Simulation summary

Q: What does DFT (PBEsol) give for Be2 Cd1 Te3 in I4/mmm, no. 139?
A: The volume is 22.0 Å³/atom.

Q: What does r2SCAN meta-GGA give for ordered Sn0.5Si0.5O2 in P312, no. 149?
A: The volume is 19.4 Å³/atom.

Q: What does HSE06 hybrid DFT give for SiCP2 in P1?
A: The computed band gap is 0.42 eV.

Q: What does DFT (PBEsol) give for tetragonal zircon BiVO4 in I4_1/amd, no. 141 (+1.5% uniaxial strain along [001])?
A: The volume is 14.3 Å³/atom.
Experimentally, unstrained BiVO4 (I41/amd) has a volume of 14.63 Å³/atom (diffraction).

Task: estimate the DFT (PBEsol) result for double perovskite Ba2NiWO6.
Answer: bulk modulus 148 GPa

Q: What does DFT-LDA give for ordered Ba0.5Sr0.5Cl2 in P4/mmm, no. 123?
A: The mean electron effective mass is 0.44 m_e.

Q: What does DFT-LDA give for Co6 Ge1 Ni1 in P-6m2, no. 187?
A: The bulk modulus is 252 GPa.

Task: estimate the DFT (PBEsol) result for Mn3WO8 in P2 (remark: not the ground state).
Answer: largest spin moment on one atom 3.374 μB

Task: estimate the LMBJ result for Ag1 Ba2 O4 Sc1 in P4/mmm, no. 123.
Answer: computed band gap 3.30 eV

Q: What does PBEsol+D3 give for Ca1 Na1 Sb1 in F-43m, no. 216?
A: The volume is 31.8 Å³/atom.

Task: estimate the r2SCAN meta-GGA result for hexagonal diamond (C).
Answer: energy relative to the C2/m structure -202.2 meV/atom

Task: estimate the SevenNet-l3i5 (machine-learned potential) result for ScInAlN3 in P3m1.
Answer: formation energy -0.94 eV/atom